{"formula": "In4PSb3", "sg": "Pmm2", "xc": "DFT (PBE)", "lattice constant a [Å]": 4.570, "b lattice parameter [Å]": 9.170, "cell length c [Å]": 6.445}
{"formula": "GdCo3Ni2", "sg": "Cmmm", "xc": "PBEsol+U", "remark": "not the ground state; doubtful: it includes the strain energy of another functional's geometry", "ΔH_mix relative to GdNi5 (P6/mmm) and GdCo5 (P6/mmm) [meV per atom]": 31.60}
{"formula": "rocksalt lithium fluoride (110) surface", "case": "7.2 Å film", "observed": "LiF (Fm-3m): electron affinity 1 eV (nanostructure, 15 nm nanocrystalline film on Si(001), not epitaxial, (e)", "xc": "r2SCAN meta-GGA", "EA [eV]": 0.62}
{"formula": "Ti2Te2P", "case": "B substituting for P in a sheet, 25% B", "xc": "DFT (PBEsol)", "E_vac − EF [eV]": 4.98}
{"formula": "indium (10-10) surface", "sg": "P6_3/mmc", "case": "14.5 Å film", "observed": "In (I4/mmm): work function 4.12 eV", "xc": "revPBE+D3(BJ)", "E_vac − EF [eV]": 3.75}
{"formula": "ordered WS0.5Se0.5Te", "sg": "P3m1", "case": "H_i^{×}, 24-atom cell", "xc": "DFT-LDA", "calculated largest Eg near the Fermi energy [eV]": 0.378, "calculated electronic gap between occupied and empty levels [eV]": 0.000}
{"formula": "L12 AlCo3 (111) surface", "case": "8.1 Å film", "xc": "DFT (PBEsol)", "magnetic moment per atom [Bohr magnetons per atom]": 1.06}
{"formula": "Pt3IrSi4", "sg": "Pm", "case": "V_Si^{×} (site 4 of 4), 32-atom cell, from the pure elements", "xc": "DFT (PBE)", "formation energy [eV]": 1.69}